Simulation summary

| crystal | space group | case | method | remark | result | measured |
|---|---|---|---|---|---|---|
| ordered Ge₀.₅Si₂.₅N₄ | Pm | -1% [010] uniaxial strain | PBEsol | - | hole mass (harmonic mean over directions) 1.117 m_e; energy relative to the unstrained cell 1.654 meV/atom; uniaxial stress, positive in tension -4.805 GPa | - |
| Al2PAs | P3m1 | - | PBEsol | - | lowest optical phonon at the zone centre (negative if imaginary) 48.50 cm⁻¹; mean electronic relative permittivity 8.900; long-wavelength refractive index (mean over directions) 2.983; birefringence (extraordinary less ordinary index) -0.002 | - |
| MgAuZn₂ | Fm3̄m | - | PBE | - | volume 16.1 Å³/atom | - |
| GaAl₂P₃ | P3m1 | - | HSE06@PBE | - | calculated band gap 2.35 eV | - |
| Ti₄N₄Cl₃Br | - | 2D slab | r²SCAN+rVV10 | doubtful | ionization energy 6.79 eV | - |
| LiBGeO4 | I-4 | +3% shear strain between [110] and [001] | PBE | - | lowest optical phonon at the zone centre (negative if imaginary) 230.5 cm⁻¹; mean electronic relative permittivity 3.033; long-wavelength refractive index (mean over directions) 1.741 | unstrained LiBGeO4 (I-4): refractive index 1.6914 (at 589 nm, greatest principal value) |
| ordered GeS₀.₂₅Se₀.₇₅ | Pm | 6 GPa | HSE06@PBE | - | calculated smallest direct gap 1.197 eV | - |
| TiTaNbC3 | P-3m1 | P-3m1 order with 0% unlike pairs | PBE | - | energy of formation -0.75 eV/atom | - |
| NaTiS2 | R-3m | on the lattice of NaCrS2 | PBE | - | density of states within about 0.2 eV of the Fermi level 0.553 states/eV per atom; mean Fermi velocity 2.782 10⁵ m/s; spin polarisation near the Fermi level 27.10 %; largest spin moment on one atom 0.456 μB | - |
| L10 CoPt | - | FM | PBEsol | - | density of states within about 0.4 eV of the Fermi level 1.184 states/eV per atom; spin polarisation near the Fermi level -53.66 %; largest spin moment on one atom 1.811 μB | CoPt (P4/mmm): ordered moment 1.7 μB (for Co, on a powder) |
| InSc₂AlO₆ | R3 | - | PBEsol | - | energy of formation -2.98 eV/atom | - |
| rock-salt AgCl | Fm3̄m | (001) plane strained biaxially by +2% | HSE06@PBE | - | calculated band gap 2.20 eV | unstrained AgCl (rock-salt, Fm-3m): band gap 3.2 eV (300 K, indirect) |
| PtCuOSe | R3m | - | PBEsol | - | volume 14.0 Å³/atom | - |
| CaC2-type BaO₂ | - | (100) plane strained biaxially by -0.8% | PBEsol | without LO-TO splitting | top optical phonon 926 cm-1 | unstrained BaO2 (I4/mmm): highest zone-centre phonon 843 cm⁻¹ (powder, Raman) |
| ordered Si₀.₅Sn₀.₅ | R3m | - | PBE | - | volume 28.3 Å³/atom | - |
| K₅AgSe₃ | P6̄2m | - | r2SCAN | - | mean electron mass 0.30 m_e | - |